Calculated properties

1. Hg2SbI [P-6m2], at 0.5 GPa: GGA-PBE density of states at the Fermi level 0.555 states/eV per atom, mean Fermi velocity 5.722 10⁵ m/s
2. Na3CuCl4 [P-43m]: GGA-PBE shear modulus (Hill average) 4.24 GPa, Young's modulus (Hill average) 11.96 GPa, elastic constant C11 25.05 GPa, elastic constant C12 20.24 GPa, elastic constant C44 6.21 GPa
3. 8H-SiC: r²SCAN formation energy -0.36 eV per atom; vs experiment: SiC (F-43m): formation enthalpy = -73.1 kJ/mol (give or take 0.033, at 298 K)
4. KFeCl4 [P21/c], AFM, alternating (010) planes: r²SCAN magnetic moment 0.00 μB per atom
5. CuInAsCl [R3m], at the lattice parameters of CuGaAsCl: r2SCAN+D3(BJ) mean Fermi velocity 4.224 10⁵ m/s
6. Li3Fe4NiO8 [C2/m]: PBE+U magnetic moment 0.44 μB per atom
7. ZrTiSi4 [Pmmn], +3% isotropic strain within the (010) plane: LDA density of states within about 0.4 eV of the Fermi level 0.291 states/eV per atom, energy relative to the unstrained cell 20.89 meV/atom, mean in-plane stress, positive in tension 7.226 GPa
8. BiScO3 [Pm-3m]: GW (G₀W₀@PBE) theoretical band gap 1.01 eV
9. WMoTe4 [P-6m2], +1% biaxial strain in the (0001) plane: rev-vdW-DF2 electron effective mass 0.48 electron masses
10. HfTiO4 [Pmmm], +2% biaxial strain in the (001) plane: r²SCAN volume 11.9 Å³ per atom
11. delafossite CuInO2 [R-3m], +1% isotropic strain within the (10-10) plane: GGA-PBEsol energy relative to the unstrained cell 2.136 meV/atom
12. AlB3N2P2 [Pmm2]: r2SCAN+rVV10 electron effective mass 0.48 electron masses
13. CaIn2 [P63/mmc], -1.2% biaxial strain in the (0001) plane: r²SCAN strain normal to the (0001) plane 0.580 %
14. GeC [P3m1], -3% isotropic strain within the (0001) plane: r²SCAN lowest optical phonon at the zone centre (negative if imaginary) 106.3 cm⁻¹
15. antifluorite Mg2Sn [Fm-3m], at 3 GPa: LDA theoretical band gap 0.00 eV; vs experiment: Mg2Sn (antifluorite, Fm-3m) at ambient pressure: band gap = 0.33 eV (0 K)
16. SnSi5 [P3m1]: GGA-PBEsol lowest optical phonon at the zone centre (negative if imaginary) 65.64 cm⁻¹
17. Au2GeP2 [Cmcm], at the lattice parameters of Au2PbP2: GGA-PBEsol (remark: doubtful) density of states within about 0.2 eV of the Fermi level 0.316 states/eV per atom
18. NaLi5As2 [P3m1]: GGA-PBEsol lowest optical phonon at the zone centre (negative if imaginary) 74.46 cm⁻¹
19. PbGe9 [Imm2], -3% uniaxial strain along [100]: GGA-PBEsol density of states within about 0.2 eV of the Fermi level 0.093 states/eV per atom, energy relative to the unstrained cell 6.361 meV/atom, uniaxial stress, positive in tension -2.671 GPa
20. SnGeSi4N8 [Pm]: GGA-PBE shortest distance from Ge to its first shell of neighbours 1.870 Å, longest distance from Ge to its first shell of neighbours 1.902 Å
21. InI [Pm-3m]: B3LYP theoretical smallest direct gap 2.376 eV
22. alpha-NaAlO2 [R-3m], -1% uniaxial strain along [1-100]: PBE+D3 electron effective mass 0.40 electron masses
23. HfVSe4 [Cmmm]: WC density of states within about 0.2 eV of the Fermi level 0.633 states/eV per atom, spin polarisation near the Fermi level 81.08 %, largest spin moment on one atom 1.431 μB
24. LaPb2TaO6 [C2/m], +2.4% isotropic strain within the (001) plane: GGA-PBEsol volume 15.4 Å³ per atom
25. KNaIn7 [P3m1]: r2SCAN+SOC density of states within about 0.2 eV of the Fermi level 0.428 states/eV per atom
26. SrTiO3 [Imma], -2.4% biaxial strain in the (001) plane, other dimensions held: LDA electron effective mass 0.56 electron masses; vs experiment: SrTiO3 (Pm-3m): electron mass = 1.5 mₑ (a cyclotron mass, at a low temperature, by quantum oscillations, on electron-doped single crystals)
27. SrCaHf2O6 [P4/mmm]: GGA-PBE formation energy -3.32 eV per atom
28. BiCuSeO [P4/nmm], at 7.5 gigapascals: GGA-PBEsol lowest optical phonon at the zone centre (negative if imaginary) 69.06 cm⁻¹
29. one-dimensional long-period superstructure PdCu3 [P4/mmm]: MEAM (force field) volume 12.0 Å³ per atom; vs experiment: PdCu3 (P4mm): volume = 12.61 Å³/atom (diffraction)
30. Fe2SSe [P-6m2]: GGA-PBEsol lattice constant a 3.363 Å, lattice constant c 5.176 Å, density 7.294 g/cm³, mean distance to the nearest neighbour 2.305 Å, shortest distance from S to its first shell of neighbours 2.275 Å, longest distance from S to its first shell of neighbours 2.275 Å
31. RhAuSn2 [P-3m1]: PET-OMat-S (machine-learned potential) formation energy -0.35 eV per atom
32. Sr2CuO2I2, freestanding sheet, -1% equibiaxial in-plane strain: GGA-PBEsol work function 6.26 eV